Computed values

Q: What does DFT (r2SCAN) give for Nb3Mo3Pt2 [R32]?
A: The E_form is -0.31 eV/atom.

Task: estimate the DFT (r2SCAN) result for tetragonal SrGaScS4 [P4/nbm].
Answer: crystallographic density D_x 3.145 g/cm³, average nearest-neighbor distance 2.469 Å, a-axis length 7.580 Å, lattice constant c 6.075 Å and average Sc-site bond length (4 nearest neighbors) 2.406 Å

Q: What does DFT (PBEsol) give for orthorhombic VCo2 [Immm]?
A: The bulk elastic modulus is 242 GPa.

Task: estimate the r2SCAN+SOC result for tetragonal ZrCu5Ga [P4/mmm].
Answer: density of states within about 0.2 eV of the Fermi energy 0.376 states/eV per atom

Q: What does hybrid DFT (HSE06) give for tetragonal InBN2 [P-4m2] (+1.5% biaxial strain in the (110) plane)?
A: The theoretical electronic band gap is 1.78 eV.

Q: What does DFT (r2SCAN) give for hexagonal Be (beryllium) [P6_3/mmc] (+1.8% shear strain between [0001] and [11-20])?
A: The average nearest-neighbor distance is 2.192 Å, the shortest Be–neighbor distance in the first coordination shell is 2.192 Å and the longest center-to-vertex distance in the Be coordination polyhedron is 2.266 Å.

Task: estimate the PET-MAD-S 1.6 (machine-learned potential) result for orthorhombic Zr2WGe2Si4 [C222].
Answer: lowest Γ-point phonon frequency excluding acoustic modes (imaginary reported as negative) 106.2 cm⁻¹

Q: What does revM11 give for monoclinic BaSr2NiO4 [C2/c] (at 7.5 GPa)?
A: The largest local magnetic moment (spin contribution) is 1.516 μB.

Q: What does hybrid DFT (HSE06) give for orthorhombic CoPtAl2 [Pmc2_1]?
A: The atomic volume is 13.4 Å³/atom.

Task: estimate the MACE-MPA-0+D3(BJ) (machine-learned potential) result for GaNbO4 [I-4m2].
Answer: atomic volume 12.5 Å³/atom
When GaNbO4 (C2) is measured, the volume is 12.59 Å³/atom (diffraction).

Q: What does HISS give for tetragonal LiLa2AuO2Te2 [P-4m2]?
A: The conduction-band effective mass is 2.51 m0.

Q: What does WC give for AlVO4 [C2/m]?
A: The E_form is -2.74 eV/atom.